We ran r²SCAN+rVV10 on Y2ICl2 (C2/m) and found that its heat of formation is -1.91 eV per atom.
When NaHoF4 (P3) is calculated with r²SCAN+rVV10, the heat of formation is -4.10 eV per atom. Experiment gives NaHoF4 (alloy, P-6) a formation enthalpy of -2308 kJ/mol (298 K, oxide melt solution calorimetry).
We ran r²SCAN on BaGe2 (P-3m1) and found that its heat of formation is -0.60 eV per atom.
When nepheline (NaAlSiO4) (P63) is calculated with r²SCAN, the heat of formation is -2.97 eV per atom. Experiment gives NaAlSiO4 (P63) a formation enthalpy of -490.9 kcal/mol (nepheline, 298 K).
When RbRuO3 (R-3) is calculated with r²SCAN+rVV10, the heat of formation is -1.39 eV per atom.
We ran r²SCAN+rVV10 on Fe2BrF5 (Cmmm) and found that its heat of formation is -2.27 eV per atom.
We ran r²SCAN on TlAsO3 (R-3) (nonmagnetic calculation) and found that its heat of formation is -1.25 eV per atom.
When Rb4WO5 (I4) is calculated with r²SCANh, the heat of formation is -2.04 eV per atom.
When CoF4 (Cmce) is calculated with r²SCAN+U, the heat of formation is -1.60 eV per atom.
We ran r²SCAN on EuWO4Cl (C2/m) and found that its heat of formation is -2.59 eV per atom.
When Ru2Se3S (P21) is calculated with r²SCAN+rVV10, the heat of formation is -0.57 eV per atom.
When B2SO6 (I-42d) is calculated with PBE0, the heat of formation is -1.86 eV per atom.
We ran r²SCAN+rVV10 on MgPdI4 (Cm) and found that its heat of formation is -0.67 eV per atom.
We ran r²SCAN on CaZnS2 (P63mc) and found that its heat of formation is -1.55 eV per atom.
We ran r²SCAN+rVV10 on Tl3SbS3 (R3m) and found that its heat of formation is -0.43 eV per atom.
When CsOsWO6 (Imma) is calculated with r²SCAN+rVV10, the heat of formation is -1.95 eV per atom.